Calculated properties

Calculations on Cd₃Mg₃S₅Se in Cm with HSE06@PBE yield a calculated smallest direct gap of 2.863 eV.
Calculations on wurtzite BP with HSE06@PBE yield a calculated smallest direct gap of 3.601 eV. Experimentally, BP (F-43m) has a smallest direct gap of 4.25 eV (film, photo- and electroreflectance).
Calculations on rutile HfO₂ in P4₂/mnm with B3LYP yield a calculated smallest direct gap of 5.834 eV. In experiments on HfO2 (monoclinic, P21/c), the smallest direct gap is 5.61 eV (powder, 300 K, diffuse reflectance).
Calculations on LaScB2O6 in R-3 (-1.5% uniaxial strain along [11-20]) with SCAN yield a calculated smallest direct gap of 5.344 eV.
Calculations on a two-dimensional structure of WTe₂ with PW91 yield a calculated smallest direct gap of 1.229 eV.
With HSEsol, we obtain for CsNa2CuSe2 in P4mm a calculated smallest direct gap of 1.366 eV.
Calculations on ordered BaZr₀.₅Ti₀.₅O₃ in P4/mmm with HSE06 yield a calculated smallest direct gap of 3.846 eV.
Calculations on Li₂SbNbO₆ in R-3 with HSE06@PBE yield a calculated smallest direct gap of 5.230 eV.